- YTi2N3 (I4/mmm), at 1.5 GPa: PBEsol (remark: without LO-TO splitting) ω_max(Γ) 611 cm⁻¹
- black P (Cmce), -2.25% uniaxial strain along [100]: HSE06+D3(BJ) (remark: without LO-TO splitting) ω_max(Γ) 509 cm⁻¹; vs experiment: unstrained P (orthorhombic A17 black phosphorus, Cmce): highest zone-centre phonon 467 cm⁻¹ (Raman)
- CaVNiAs2 (No. 119), lattice fixed to that of SrVNiAs2: r2SCAN (remark: without LO-TO splitting) ω_max(Γ) 304 cm⁻¹
- BaMn2Sn2 (I4/mmm), +0.75% shear strain between [100] and [001]: r2SCAN (remark: without LO-TO splitting) ω_max(Γ) 189 cm⁻¹
- BaLaIn2 (No. 123): HSE06 (remark: without LO-TO splitting) ω_max(Γ) 102 cm⁻¹
- Cd2Al2Se5 (P-3m1), on the lattice of Mg2Al2Se5: r2SCAN+D3(BJ) (remark: without LO-TO splitting) ω_max(Γ) 487 cm⁻¹
- AuPd4 (I4/mmm): r2SCAN (remark: without LO-TO splitting) ω_max(Γ) 191 cm⁻¹
- ScNaTe2 (No. 164): LDA (remark: without LO-TO splitting) ω_max(Γ) 261 cm⁻¹
- MgPtNiAl (F-43m): LDA (remark: without LO-TO splitting) ω_max(Γ) 345 cm⁻¹
- Ta2NbIn (No. 123): PBEsol (remark: without LO-TO splitting) ω_max(Γ) 232 cm⁻¹
- Zn3PI3 (No. 6): PBEsol (remark: without LO-TO splitting) ω_max(Γ) 382 cm⁻¹
- GaAl5P5As (No. 8): GFN1-xTB (tight binding) (remark: without LO-TO splitting) ω_max(Γ) 403 cm⁻¹
- In3GaSb4 (I-42m): PBEsol (remark: without LO-TO splitting) ω_max(Γ) 202 cm⁻¹
- ZrOHI (No. 166): PET-OMAD-S+D3(BJ) (machine-learned potential) (remark: without LO-TO splitting) ω_max(Γ) 1286 cm⁻¹
- YZn2Al2 (No. 139): LDA (remark: without LO-TO splitting) ω_max(Γ) 310 cm⁻¹
- Ir5Cd (No. 123): PET-OMat-S (machine-learned potential) (remark: without LO-TO splitting) ω_max(Γ) 192 cm⁻¹
- mercury(II) telluride (No. 216), -1% axial strain in the [110] direction: PBEsol (remark: without LO-TO splitting) ω_max(Γ) 111 cm⁻¹; vs experiment: HgTe (zinc blende, F-43m): highest zone-centre phonon 116 cm⁻¹ (film, 1.5 K, resonant Raman scattering)
- CuTaO3 (R-3): PBEsol (remark: without LO-TO splitting) ω_max(Γ) 690 cm⁻¹
- RhPt2Zn (No. 65), ε_biax = -1.5% in the (001) plane: r2SCAN (remark: without LO-TO splitting) ω_max(Γ) 240 cm⁻¹
- SrRhGe3 (No. 107), P = 10 GPa: SevenNet-0 (machine-learned potential) (remark: without LO-TO splitting) ω_max(Γ) 253 cm⁻¹
- MgBi2Te4 (R-3m), +1.2% shear strain between [0001] and [1-100]: GFN1-xTB (tight binding) (remark: without LO-TO splitting) ω_max(Γ) 249 cm⁻¹
- CdZn4SSe4 (No. 119): PBEsol (remark: without LO-TO splitting) ω_max(Γ) 292 cm⁻¹
- AlAsO4 (P3121), -0.75% biaxial strain in the (0001) plane: PBEsol (remark: without LO-TO splitting) ω_max(Γ) 992 cm⁻¹
- Hf2Ge (No. 140), ε_biax = -3% in the (001) plane: HSE06 (remark: without LO-TO splitting) ω_max(Γ) 258 cm⁻¹
- Sc4S (R-3m), at 1 GPa: MACE-MPA-0 (machine-learned potential) (remark: without LO-TO splitting) ω_max(Γ) 330 cm⁻¹
- NiGaP (F-43m): LDA (remark: without LO-TO splitting) ω_max(Γ) 237 cm⁻¹
- L12 titanium trialuminide (No. 221), under +4.5% shear between [110] and [001]: PBEsol (remark: without LO-TO splitting) ω_max(Γ) 368 cm⁻¹
- MgFeO4 (No. 30), lattice fixed to that of MgRuO4: PBEsol (remark: without LO-TO splitting) ω_max(Γ) 673 cm⁻¹
- dibismuth tetroxide (No. 15), [001] axis strained by +3%, remaining dimensions unchanged: r2SCAN (remark: without LO-TO splitting) ω_max(Γ) 651 cm⁻¹
- YNi2GeAs (No. 107): PET-OMat-S (machine-learned potential) (remark: without LO-TO splitting) ω_max(Γ) 256 cm⁻¹
- BaAu2SnS2Se2 (No. 5): r2SCAN (remark: without LO-TO splitting) ω_max(Γ) 325 cm⁻¹
- Cu3Co (Pmmm): r2SCAN (remark: without LO-TO splitting) ω_max(Γ) 266 cm⁻¹